Simulation summary

At the DFT-LDA level, zincblende zinc telluride (+1.2% axial strain in the [001] direction) shows an E(ε) − E(0) of 0.475 meV atom⁻¹ and an applied uniaxial stress (σ > 0 for tension) of 0.582 GPa.
At the rVV10 level, Se$_{2}$Te in C2/m shows a V/N of 28.6 A^3/atom.
At the MACE-MPA-0 (machine-learned potential) level, AgNb$_{4}$Pd in Cmmm (lattice parameters set to Zr$_{4}$PdAg values) (remark: without LO-TO splitting) shows a highest optical phonon frequency at Γ of 103 1/cm.
At the DFT (r2SCAN) level, AlF$_{6}$KTl$_{2}$ in Fm-3m shows a V/N of 16.2 A^3/atom.
At the DFT (r2SCAN) level, Be$_{5}$Hf in P6/mmm shows a formation energy per atom of -0.25 eV/atom.
According to DFT (PBEsol), marcasite-type cobalt diselenide has a V/N of 16.4 A^3/atom. In experiments on CoSe2 (Pa-3), the volume is 16.76 Å³/atom (diffraction).
At the GFN1-xTB (tight binding) level, ordered AgCl$_{0.75}$Br$_{0.25}$ in I-42m shows a C$_{13}$ of 38.08 GPa, a C$_{33}$ of 44.43 GPa, a C$_{44}$ of 7.75 GPa and a ν$_{VRH}$ of 0.435.
According to hybrid DFT (HSE06), dimagnesium silicide in Fm-3m (at 3 gigapascals) has a theoretical minimum direct energy gap of 2.789 eV. In the lab, Mg2Si (antifluorite, Fm-3m) at ambient pressure shows a smallest direct gap of 2.27 eV (E0 transition at k = 0, tentative assignment, electroreflectance).
At the SevenNet-0 (machine-learned potential) level, Sc5InN6 in Pmmm shows a V/N of 11.7 A^3/atom.
At the DFT (PBEsol) level, Zr2TiPdSi4 in Pm shows an average of the 10 shortest interatomic distances from the Pd site of 2.758 Å.
At the DFT (r2SCAN) level, delta-WN in P-6m2 shows a V/N of 10.2 A^3/atom. Measurements on it find a volume of 10.23 Å³/atom (diffraction).
According to SCAN+rVV10, Ba$_{2}$InZn in Fm-3m has a V/N of 35.6 A^3/atom.
At the DFT (r2SCAN) level, Sn2Si3C3 in Pm shows a formation energy per atom of 0.37 eV/atom.
At the DFT-LDA level, ordered Mg$_{0.4}$Cd$_{0.6}$S in R3m (at 0.5 gigapascals) shows a V/N of 23.3 A^3/atom.
At the DFT (r2SCAN) level, CHfSiTi in Pmn2$_{1}$ (remark: doubtful: it includes the strain energy of another functional's geometry) shows a formation energy per atom of -0.53 eV/atom.
According to r2SCAN-L, HgBe3S2Se2 in Cmm2 has an electron band mass of 0.20 m0.